Calculated properties

Within r2SCAN+D3(BJ), NbMoS₃Se (P3m1, no. 156) (at 0.5 gigapascals) is found to have a lattice constant a of 3.274 Å, a lattice parameter c of 12.34 Å, a crystallographic density Dx of 5.278 g/cm^3, a nearest-neighbor distance averaged over all atoms of 2.455 Å, a shortest Se–X distance (X in the first shell) of 2.573 Å and a maximum distance from Se to its first-shell neighbors of 2.573 Å.
Within PBEsol, Hf2Ti2AlN3 (P-3m1) (+1.5% biaxial strain in the (0001) plane) is found to have an atomic volume of 12.5 Å^3/atom.
SrMgVO₄ (I4mm, no. 107) was studied in MACE-MPA-0 (machine-learned potential), where its atomic volume equals 12.6 Å^3/atom.
Within PBEsol, Sc₅C₃N (P6₃mc, no. 186) (at 6 gigapascals) is found to have an atomic volume of 14.5 Å^3/atom.
Within r2SCAN+D4, BiSbSTe₂ (R3m, no. 160) is found to have a second-order elastic constant C33 of 35.06 GPa, a second-order elastic constant C44 of 19.77 GPa and a Poisson's ratio (Hill) of 0.307.
GaAlO₃ (R32, no. 155) (R32-type order, 75% pairs of dissimilar atoms) was studied in PBE0@PBE, where its computed band gap equals 6.59 eV. In experiments on GaAlO3 (alloy, R-3c), the band gap is 6.45 eV (film, XPS energy-loss onset).
Within PBE, HfTiV₄H₈ (I4̄, no. 82) (at 16 gigapascals) is found to have an electronic density of states near the Fermi level (within about 0.4 eV) of 0.481 states/eV per atom.
spinel ZnCr₂O₄ (under biaxial strain of +2.4% in the (001) plane) was studied in optB86b-vdW+U (remark: not the ground state; doubtful: it includes the strain energy of another functional's geometry), where its E(ε) − E(0) equals 2.739 meV atom⁻¹.
Within MACE-MPA-0 (machine-learned potential), C15 ZrZn2 (Fd-3m) is found to have an atomic volume of 16.7 Å^3/atom. Experiment gives it a volume of 16.86 Å³/atom (diffraction).
RuCoSi₄ (R3̄m, no. 166) (at 7.5 gigapascals) was studied in PET-OMat-S (machine-learned potential), where its atomic volume equals 13.5 Å^3/atom.
Ca₄GeBr₄ (P4̄3m, no. 215) was studied in PET-OMat-S (machine-learned potential), where its atomic volume equals 36.2 Å^3/atom.
Within HSE03, Sb₂SeTe₂ (C2/m, no. 12) is found to have a computed band gap of 0.20 eV. Experimentally, Sb2SeTe2 (alloy, R-3m) has a band gap of 0.24 eV (300 K, infrared transmission).
Within SCAN, Ga₃AgSn (R3m, no. 160) (remark: doubtful: it includes the strain energy of another functional's geometry) is found to have a formation enthalpy of 0.11 eV per atom.
A nanosheet of SnGeBi₄Te₈ (+3.6% in-plane biaxial strain) was studied in PBE, where its E(ε) − E(0) equals 17.52 meV atom⁻¹ and its mean in-plane 2D stress (positive = tensile) equals 2.970 N/m.
Within PET-OMat-S (machine-learned potential), GaAlS₃ (Imma, no. 74) is found to have a minimum optical phonon frequency ω_min at the Γ point (imaginary modes negative) of -128.7 cm-1.
Within PBEsol, MgAuGa (P6̄2m, no. 189) is found to have a crystallographic density Dx of 9.383 g/cm^3, a nearest-neighbor distance averaged over all atoms of 2.726 Å, a lattice constant a of 7.648 Å, a lattice parameter c of 3.050 Å and an average Au-site bond length (15 nearest neighbors) of 3.106 Å. When it is measured, a = 7.368, c = 3.374 Å (296 K, X-ray diffraction).
Within PBE, WTiO₄ (Cmmm, no. 65) (under biaxial strain of +1% in the (010) plane) is found to have a maximum distance from W to its first-shell neighbors of 2.036 Å and a strain perpendicular to the (010) plane of -0.414 %.
Within LDA, ZrO₂ (Pca2₁, no. 29) (under biaxial strain of +0.5% in the (001) plane) is found to have a harmonic average of the effective mass of holes over crystal directions of 1.905 m_0.
Na2ScBiSb (P4/nmm) (at 1 GPa) was studied in rVV10, where its electronic density of states near the Fermi level (within about 0.2 eV) equals 0.811 states/eV per atom.
Within SCAN, bcc Fe (Im3̄m, no. 229) is found to have a net spin moment of 2.54 μB/atom. In the lab, Fe (Im-3m) shows a saturation moment per atom of 2.22 μB (magnetization).
In₂AlN₂As (Pm, no. 6) (under biaxial strain of +1.6% in the (010) plane) was studied in PBEsol, where its lattice constant a equals 6.458 Å, its cell length b equals 3.486 Å, its lattice parameter c equals 9.175 Å, its crystallographic density Dx equals 5.792 g/cm^3, its nearest-neighbor distance averaged over all atoms equals 2.136 Å and its shortest N–X distance (X in the first shell) equals 1.917 Å.
honeycomb Na₂IrO₃ (+2.4% [010] uniaxial strain) was studied in PBEsol, where its electronic density of states near the Fermi level (within about 0.4 eV) equals 0.479 states/eV per atom, its spin polarisation near the Fermi level equals -36.97 %, its largest atomic spin magnetic moment equals 0.432 μ_B, its E(ε) − E(0) equals 2.678 meV atom⁻¹ and its uniaxial stress (tension positive) equals 3.335 GPa. In the lab, Na2IrO3 (C2/m) shows an ordered moment of 0.22 μB (for Ir, at a low temperature, by neutron diffraction, on a single crystal).
Within LDA, GeSi₂ (C2/m, no. 12) (ε = +3% along [100], all other strain components zero) (remark: doubtful: the gap is so narrow that the bands may be inverted) is found to have a harmonic average of the effective mass of holes over crystal directions of 0.190 m_0.
Within r²SCAN, TiSiC₂ (P3m1, no. 156) (remark: doubtful) is found to have an electron effective mass m* of 0.30 m_0.
Within PBE, CuAu-ordered Ga₂AsP (P4̄m2, no. 115) (remark: doubtful) is found to have an εs of 15.2.
Within PBEsol, CdHgS₂ (R3m, no. 160) is found to have a minimum optical phonon frequency ω_min at the Γ point (imaginary modes negative) of 31.09 cm-1.
Nd₂CuO₄ (I4/mmm, no. 139) (-0.75% [001] uniaxial strain) was studied in LDA, where its average transverse strain equals 0.136 %.
FePtNi₂ (R3̄m, no. 166) was studied in PBEsol, where its formation enthalpy equals 0.00 eV per atom.
ScAlN2 (P-6m2) was studied in LDA, where its computed min. direct gap equals 2.017 eV.
Within PBE+D3(BJ), Mo₂S₃Se (P3m1, no. 156) is found to have an atomic volume of 17.8 Å^3/atom.
Within PBEsol, CSiO₄ (F4̄3m, no. 216) (remark: doubtful) is found to have a harmonic average of the effective mass of holes over crystal directions of 1.422 m_0.
Within PBE, CrFeIr₄Ge₂ (R3̄m, no. 166) is found to have a net spin moment of 0.90 μB/atom.